| crystal | symmetry | case | functional | remark | result | experimental value |
|---|---|---|---|---|---|---|
| BaVSe3 | P63/mmc | spins ferromagnetic | LDA | - | magnetic moment 0.15 μB per atom | - |
| WMoO<sub>6</sub> | - | two-dimensional (2D) nanosheet, -0.75% in-plane biaxial strain | LDA | doubtful | ionization potential 8.32 eV | - |
| hexagonal Ru<sub>2</sub>GeO | No. 187 | - | PBE | - | density of states N(E) averaged over approximately E<sub>F</sub> ± 0.2 eV 1.045 states/eV per atom | - |
| rhombohedral PbIn<sub>2</sub>S<sub>2</sub>Te<sub>2</sub> | No. 160 | - | rev-vdW-DF2 | - | cell volume per atom 27.9 A^3/atom | - |
| Cs2Au2Br5Cl | Fmm2 | - | PBE | - | computed E<sub>gap</sub> 0.79 eV | - |
| L12 PtFe3 | Pm-3m | - | revPBE | - | magnetic moment 2.18 μB per atom | saturation moment per atom = 2.15 μB |
| hexagonal MoP (molybdenum phosphide) | No. 194 | - | PET-OMat-S (machine-learned potential) | - | formation energy per atom -0.59 eV per atom | - |
| cubic NiFe | No. 221 | - | LDA | - | density of states N(E) averaged over approximately E<sub>F</sub> ± 0.2 eV 1.716 states/eV per atom; degree of spin polarisation around E<sub>F</sub> -82.92 %; maximum atom-resolved spin moment 2.676 μB | Fe0.5Ni0.5 (alloy, Fm-3m): ordered moment = 2.54 μB (single crystal, for Fe, 300 K, disordered, neutron scattering) |